Q: What does r2SCAN+rVV10 give for PbCr₂S₄ [P2/m]?
A: The largest site-resolved magnetic moment is 2.79 μB, the saturation magnetization is 0.48 T and the energy of the lowest non-ferromagnetic order relative to the ferromagnetic state is 6.2 meV per magnetic atom.

Q: What does r²SCAN give for Ti₆PbSb [Pm3̄]?
A: The largest site-resolved magnetic moment is 0.70 μB, the saturation magnetization is 0.47 T, the magnitude of the spin polarization at the Fermi level is 39 % and the energy of the lowest non-ferromagnetic order relative to the ferromagnetic state is 14 meV per magnetic atom.

Task: estimate the r2SCAN+rVV10 result for RbEuS₄ [P4/nbm].
Answer: largest site-resolved magnetic moment 6.46 μB, saturation magnetization 0.00 T, magnitude of the spin polarization at the Fermi level 0.0 % and energy of the lowest non-ferromagnetic order relative to the ferromagnetic state -13 meV per magnetic atom

Q: What does r2SCAN+rVV10 give for Co2B [I4/mcm]?
A: The largest site-resolved magnetic moment is 1.42 μB, the saturation magnetization is 1.21 T and the magnitude of the spin polarization at the Fermi level is 48 %.
When it is measured, the ordered moment is 0.764 μB (for Co, saturation magnetization) and the saturation moment per atom is 0.507 μB (printed per 3d atom).

Q: What does r2SCAN+rVV10 give for CrAsTe [Pmn2₁]?
A: The largest site-resolved magnetic moment is 2.91 μB, the saturation magnetization is 0.53 T, the magnitude of the spin polarization at the Fermi level is 99 % and the energy of the lowest non-ferromagnetic order relative to the ferromagnetic state is 33.6 meV per magnetic atom.

Q: What does r²SCAN give for Fe₂MnGa [P4/mmm]?
A: The largest site-resolved magnetic moment is 3.16 μB, the saturation magnetization is 1.88 T, the magnitude of the spin polarization at the Fermi level is 68 % and the energy of the lowest non-ferromagnetic order relative to the ferromagnetic state is 29 meV per magnetic atom.

Q: What does r²SCAN give for CeNiP [P6₃/mmc]?
A: The largest site-resolved magnetic moment is 0.82 μB, the saturation magnetization is 0.21 T, the magnitude of the spin polarization at the Fermi level is 68 % and the energy of the lowest non-ferromagnetic order relative to the ferromagnetic state is 22 meV per magnetic atom.

Q: What does r2SCAN+U give for Sr₂MnO₄ [I4/mmm]?
A: The largest site-resolved magnetic moment is 2.55 μB, the saturation magnetization is 0.00 T and the energy of the lowest non-ferromagnetic order relative to the ferromagnetic state is -57 meV per magnetic atom.
As measured, it has an ordered moment of 2.42 μB (K2NiF4 type, for Mn, along c, neutron diffraction).

Q: What does r2SCAN+rVV10 give for Cs2LiFeCl6 [Fm-3m]?
A: The largest site-resolved magnetic moment is 4.00 μB, the saturation magnetization is 0.00 T and the energy of the lowest non-ferromagnetic order relative to the ferromagnetic state is -10 meV per magnetic atom.

Task: estimate the r2SCAN+rVV10 result for Cu2BeF6 [Pnma].
Answer: largest site-resolved magnetic moment 0.75 μB, saturation magnetization 0.00 T and energy of the lowest non-ferromagnetic order relative to the ferromagnetic state -13.8 meV per magnetic atom

Q: What does r²SCAN give for KSr₃Mg₄Rh₂ [Pm]?
A: The largest site-resolved magnetic moment is 0.07 μB, the saturation magnetization is 0.01 T and the magnitude of the spin polarization at the Fermi level is 0.0 %.

Q: What does r²SCAN give for PaO [Fm-3m]?
A: The largest site-resolved magnetic moment is 0.35 μB, the saturation magnetization is 0.20 T, the magnitude of the spin polarization at the Fermi level is 74 % and the energy of the lowest non-ferromagnetic order relative to the ferromagnetic state is 19 meV per magnetic atom.

Q: What does GGA-PBEsol give for BaCo₂P₂ [I4/mmm] (remark: the magnetic order is undecided)?
A: The largest site-resolved magnetic moment is 0.22 μB, the saturation magnetization is 0.07 T, the magnitude of the spin polarization at the Fermi level is 27 % and the energy of the lowest non-ferromagnetic order relative to the ferromagnetic state is 0.0 meV per magnetic atom.

Q: What does r2SCAN+rVV10 give for TlTa2Te4 [R-3m] (remark: the magnetic order is undecided)?
A: The largest site-resolved magnetic moment is 0.31 μB, the saturation magnetization is 0.00 T, the magnitude of the spin polarization at the Fermi level is 0.0 % and the energy of the lowest non-ferromagnetic order relative to the ferromagnetic state is -1 meV per magnetic atom.

Q: What does r2SCANh give for Li₄Ni₃FeO₈ [P1̄]?
A: The largest site-resolved magnetic moment is 3.96 μB, the saturation magnetization is 0.00 T and the energy of the lowest non-ferromagnetic order relative to the ferromagnetic state is -5 meV per magnetic atom.

Task: estimate the r2SCAN+rVV10 result for Y₂ScSi₂ [P4/mbm].
Answer: largest site-resolved magnetic moment 0.17 μB, saturation magnetization 0.06 T, magnitude of the spin polarization at the Fermi level 13 % and energy of the lowest non-ferromagnetic order relative to the ferromagnetic state 15 meV per magnetic atom

Task: estimate the r²SCAN result for CaGd₂Al₂O₇ [I4/mmm].
Answer: largest site-resolved magnetic moment 6.86 μB, saturation magnetization 0.00 T and energy of the lowest non-ferromagnetic order relative to the ferromagnetic state -3 meV per magnetic atom

Task: estimate the r²SCAN result for delta-TiH₂ (remark: the magnetic order is undecided).
Answer: largest site-resolved magnetic moment 0.14 μB, saturation magnetization 0.12 T, magnitude of the spin polarization at the Fermi level 11 % and energy of the lowest non-ferromagnetic order relative to the ferromagnetic state 2 meV per magnetic atom

Q: What does r²SCAN give for HfTiNBr₂ [P3m1]?
A: The largest site-resolved magnetic moment is 0.38 μB, the saturation magnetization is 0.00 T, the magnitude of the spin polarization at the Fermi level is 0.0 % and the energy of the lowest non-ferromagnetic order relative to the ferromagnetic state is -6 meV per magnetic atom.

Task: estimate the r2SCAN+U result for Tl₂NiMnO₆ [P2₁/c].
Answer: largest site-resolved magnetic moment 2.77 μB, saturation magnetization 0.53 T and energy of the lowest non-ferromagnetic order relative to the ferromagnetic state 14 meV per magnetic atom

Q: What does r2SCAN+D4 give for HgUO₃ [Pm3̄m]?
A: The largest site-resolved magnetic moment is 0.60 μB, the saturation magnetization is 0.04 T, the magnitude of the spin polarization at the Fermi level is 35 % and the energy of the lowest non-ferromagnetic order relative to the ferromagnetic state is 10 meV per magnetic atom.

Q: What does r²SCAN give for Ba₂YbPt₂ [P3̄m1] (remark: the magnetic order is undecided)?
A: The largest site-resolved magnetic moment is 0.27 μB, the saturation magnetization is 0.01 T, the magnitude of the spin polarization at the Fermi level is 63 % and the energy of the lowest non-ferromagnetic order relative to the ferromagnetic state is -0.2 meV per magnetic atom.

Q: What does r²SCAN give for Fe₃N [C222₁]?
A: The largest site-resolved magnetic moment is 2.55 μB, the saturation magnetization is 0.00 T, the magnitude of the spin polarization at the Fermi level is 0.0 % and the energy of the lowest non-ferromagnetic order relative to the ferromagnetic state is -28 meV per magnetic atom.
Measurements on Fe3N (P6322) find an ordered moment of 2.2 μB (powder, for Fe, 4.2 K, time-of-flight neutron diffraction). Measurements on Fe3N (ε, P6322) find a saturation magnetisation of 1.407 T (298 K).

Q: What does r2SCAN+rVV10 give for Na₂TiNiH₆ [P4/mmm] (remark: the magnetic order is undecided)?
A: The largest site-resolved magnetic moment is 0.37 μB, the saturation magnetization is 0.08 T, the magnitude of the spin polarization at the Fermi level is 14 % and the energy of the lowest non-ferromagnetic order relative to the ferromagnetic state is 2 meV per magnetic atom.